{"compound": "Zn7S2Se2Te3", "space_group": "C2/m, monoclinic", "method": "PBEsol", "volume [Å³/atom]": 19.7}
{"compound": "Ga4Te5Se", "space_group": "Cm", "method": "r²SCAN+D3(BJ)", "volume [Å³/atom]": 30.7}
{"compound": "silicon carbide (SiC)", "space_group": "P-6m2, hexagonal", "system": "at 1 gigapascals", "method": "LDA", "volume [Å³/atom]": 12.7, "lab value": "SiC (24-layer polytype, R3m) at ambient pressure: volume = 10.37 Å³/atom (diffraction)"}
{"compound": "ScSnIO6", "space_group": "P312", "method": "MACE-MPA-0 (machine-learned potential)", "volume [Å³/atom]": 14.9}
{"compound": "Sr2ZrTiO6", "space_group": "C2/m, monoclinic", "system": "-0.8% (001) biaxial strain", "method": "rigid-ion Morse (force field)", "volume [Å³/atom]": 13.0}
{"compound": "Li3Cl2At", "space_group": "Imm2, orthorhombic", "system": "-2.4% (001) biaxial strain", "method": "PET-MAD-S 1.6 (machine-learned potential)", "volume [Å³/atom]": 24.6}
{"compound": "NiAg2In4", "space_group": "R-3m, rhombohedral", "method": "r²SCAN+rVV10", "volume [Å³/atom]": 21.3}
{"compound": "GaScGe2O7", "space_group": "C2", "method": "SevenNet-l3i5 (machine-learned potential)", "volume [Å³/atom]": 12.2}